DFT results

Formula & Symmetry & Case & Theory & Volume [Å³/atom] & expt. \\
\hline
Mg2TiNi2 & P4/mmm & - & r²SCAN & 15.4 & - \\
MgAl2Te4 (magnesium aluminum telluride) & I-4 & - & r2SCAN+rVV10 & 32.2 & - \\
LaIr2Si2 & I4/mmm & - & r²SCAN & 17.7 & volume 17.18 Å³/atom (diffraction) \\
La(OH)2Cl & P21/m & - & r²SCAN & 13.4 & - \\
ThIr3 & R-3m & - & GGA-PBE & 18.6 & - \\
CoTiTe (cobalt titanium telluride) & F-43m & - & r2SCAN+rVV10 & 16.8 & - \\
Lu-Zr-Pt compound Lu3Zr7Pt6 & Amm2 & - & r²SCAN & 20.4 & - \\
Na2S2O3 & Cmc21 & - & r²SCAN & 15.5 & Na2S2O3 (P21/c): volume 16.00 Å³/atom (diffraction) \\
PrPtP & P-6m2 & - & r²SCAN & 20.7 & - \\
magnesite (MgCO3) & R-3c & - & r²SCAN & 9.3 & volume 9.31 Å³/atom (297 K, diffraction) \\
zircon-type ErVO4 & - & - & r²SCAN & 12.9 & volume 13.17 Å³/atom (diffraction) \\
U-Rh-Hg compound U2RhHg2 & I4/mmm & - & r²SCAN & 22.6 & - \\
La6Sc3Ni6H (lanthanum scandium nickel hydride) & R-3 & non-spin-polarized & r²SCAN & 21.7 & - \\
NbTcO6 & R3 & - & r2SCAN+rVV10 & 12.8 & - \\
GaBr & Fm-3m & - & r2SCAN+rVV10 & 29.7 & - \\
Zn2ScO2N & Cmcm & - & HSE06+D3 & 11.7 & - \\